DFT results

platinum tetraiodide (PtI4) (Fdd2) was studied in HSE06, where its theoretical energy band gap equals 0.00 eV.

Within r2SCAN, ZnPH (Pmn21) is found to have a theoretical energy band gap of 1.28 eV.

ordered Na0.5Li0.5Si (C2/c) was studied in DD-r2SCANH, where its theoretical energy band gap equals 1.17 eV.

When BiSBr (Pnma) is measured, the band gap is 1.88 eV (SbSI type). demicheleite-(Br) (bismuth sulfide bromide) was studied in r2SCAN+D3, where its theoretical energy band gap equals 2.31 eV.

ThSrF6 (Cmmm) was studied in r2SCAN, where its theoretical energy band gap equals 7.00 eV.

Within HSE06, HgPbF3 (I4/mmm) is found to have a theoretical energy band gap of 3.51 eV.

Within r2SCAN, Au7La2Sb3 (C2/m) (non-spin-polarized) is found to have a theoretical energy band gap of 0.00 eV.

Measurements on Cs3BAs2 (monoclinic) find a band gap of 1.8 eV (single crystal). Within PBE, Cs3BAs2 (Immm) is found to have a theoretical energy band gap of 1.28 eV.

Within r2SCAN, O3-type potassium chromite is found to have a theoretical energy band gap of 2.84 eV.

ordered MgTe0.5Se0.5 (R32) was studied in HSE06+D3, where its theoretical energy band gap equals 3.02 eV.

In experiments on Cs2PdBr6 (Fm-3m), the band gap is 1.58 eV (single crystal, diffuse reflectance). cesium hexabromopalladate (Cs2PdBr6) (I4/mmm) was studied in r2SCAN+rVV10, where its theoretical energy band gap equals 0.68 eV.

Within r2SCAN, ZnNa2GeO4 (I-42m) is found to have a theoretical energy band gap of 2.75 eV.